Computed values

Compound & Symmetry & Method & Result & observed \\
\hline
TaAlGe & F222 & DFT (r2SCAN) & enthalpy of formation -0.26 eV per atom & - \\
rubidium gallium tetrachloride (RbGaCl$_{4}$) & Pnma & r2SCAN+rVV10 & atomic volume 29.5 Å³ per atom & volume 30.68 Å³/atom (293 K, diffraction) \\
C$_{12}$H$_{33}$F$_{12}$N$_{6}$NaO$_{12}$Si$_{2}$ & P-1 & r2SCAN+rVV10 & electron effective mass parallel to the layers 5.7 m0; m$_{e}$* (DOS) 7.0 m0; effective density of states for electrons at room temperature 4.7e+20 cm^-3; CB1–CB2 separation 0.22 eV; hole DOS effective mass 23 m0; N$_{V}$ (300 K) 2.7e+21 cm^-3 & - \\
CrRh$_{2}$Pd & R-3m & DFT (r2SCAN) & free-carrier plasma energy without interband screening 5.88 eV; position of the lowest plasmon resonance 9.10 eV; plasmonic quality factor −ε$_{1}$/ε$_{2}$ at 633 nm 0.52; solar absorptivity of the opaque material 25 %; luminous transmittance T$_{lum}$ for a 10 nm thin film 13 %; absorptive part ε$_{2}$ of the interband dielectric function averaged from 800 to 2500 nm 70 & - \\
NiIn$_{2}$SnTe & P4/mmm & r2SCAN+rVV10 & calculated SOC-corrected band gap 0.00 eV & - \\
Mn$_{3}$GeBr$_{8}$ & R-3m & hybrid DFT (HSE06) & largest absolute integrated magnetization in any Mn atomic sphere 4.57 μ_B & - \\
La$_{2}$V$_{2}$N$_{5}$ & P1 & DFT (r2SCAN) & La 5d orbital occupancy per atom 1.3; barycentre of the filled part of the La 5d band referenced to the valence band edge E$_{v}$ -3.67 eV; La 4f orbital occupancy per atom 0.2; barycentre of the filled part of the La 4f band referenced to the valence band edge E$_{v}$ -2.58 eV; V 3d orbital occupancy per atom 3.2; barycentre of the filled part of the V 3d band referenced to the valence band edge E$_{v}$ -3.82 eV & - \\
CeMnSe3 & P21/m & DFT (r2SCAN) & total magnetic moment per atom 1.00 μ_B/atom & - \\
Y$_{2}$Ag$_{5}$Zn$_{12}$ & R-3m & DFT (r2SCAN) & imaginary part of the interband dielectric function at 3 eV 13; imaginary part of the interband dielectric function at 5 eV 5.4 & - \\
AgNiCo$_{2}$F$_{8}$ & Cmmm & r2SCAN+U & m$_{e}$* along b 1.0 m0; m$_{e}$* along a 2.0 m0 & - \\
BaPTe3 & P21/c & hybrid DFT (HSE06) & calculated smallest valence-to-conduction band separation at the same k-point 1.92 eV; calculated SOC-corrected band gap 1.72 eV; calculated lowest direct energy gap with spin–orbit effects 1.86 eV & - \\
Sc5CoNi4 & P4/mmm & DFT (r2SCAN) & resistivity–mean free path product along the worst axis 26.7 ×10⁻¹⁶ Ω m² & - \\
KNa$_{2}$ScCl$_{6}$ & R3 & hybrid DFT (HSE06) & calculated energy band gap 5.81 eV & - \\
ScTiRuRh & P4mm & DFT (r2SCAN) & resistivity–mean free path product along the worst axis 34.5 ×10⁻¹⁶ Ω m² & - \\
ordered Ti$_{2}$Ga$_{2.5}$Al$_{0.5}$ & P4/m & DFT (r2SCAN) & reflectivity at 450 nm 49 %; reflectivity at 550 nm 50 %; reflectivity at 633 nm 52 %; reflectivity at 650 nm 52 % & - \\
BaPdPtGa$_{3}$ & Cmcm & DFT (r2SCAN) & calculated energy band gap 0.00 eV & - \\
CsIF$_{2}$ & P6$_{3}$/mmc & r2SCAN shifted to the HSE06 gap & photon energy hν at the 1 per micron onset of direct absorption 6.05 eV; calculated excess of the optical onset over the energy gap 2.12 eV; photon energy hν at the 10 per micron onset of direct absorption 6.75 eV; direct absorption coefficient at 589 nm 0.00 per μm; limiting efficiency of a 0.5-micrometre-thick solar cell based on the direct absorption spectrum 0.0 % & - \\
Sr$_{4}$MnTaO$_{8}$ & Cmmm & r2SCAN+U & a-axis hole mass m$_{h}$,a 0.49 m0; effective mass of holes in the c direction 0.49 m0 & - \\
Sr$_{2}$Pt$_{3}$Au$_{4}$ & Fmmm & DFT (r2SCAN) & distance between nearest platinum atoms 2.73 Å; distance between nearest gold atoms 2.75 Å; closest Sr–Au contact distance 3.20 Å & - \\
CuIr$_{2}$O$_{6}$ & P321 & r2SCAN+U & average Cu Bader charge 1.36 e; average Ir Bader charge 2.02 e; average O Bader charge -0.90 e & - \\
Cs$_{2}$Sn(NH$_{2}$)$_{6}$ & P-3 & r2SCAN+rVV10 & electron effective mass 0.38 m0 & - \\
Na$_{3}$PuV$_{2}$Se$_{6}$ & C2/m & DFT (r2SCAN) & electron eff. mass (9° off the (100) normal) 10 m0; m$_{e}$* along b 12 m0; m$_{e}$* (9° from [001]) 17 m0 & - \\
Ba2BiTeO6 & Fm-3m & DFT (r2SCAN) & volume-normalised absorption cross-section of a small spherical particle in water over 400–700 nm 11 μm²/μm³; volume-normalised absorption cross-section of a small spherical particle in water over 700–1350 nm 20 μm²/μm³ & - \\
Ti$_{7}$Zn & I4/mmm & DFT (r2SCAN) & intraband plasma frequency 2.17 eV; root-mean-square Fermi velocity 1.63 ×10⁵ m/s; figure of merit ρ$_{0λ}$ 18.6 ×10⁻¹⁶ Ω m²; minimum plasma energy ħω_p 1.64 eV; Drude plasma energy (maximum over directions) 2.40 eV; product of resistivity and electron mean free path along the most favourable axis 15.5 ×10⁻¹⁶ Ω m² & - \\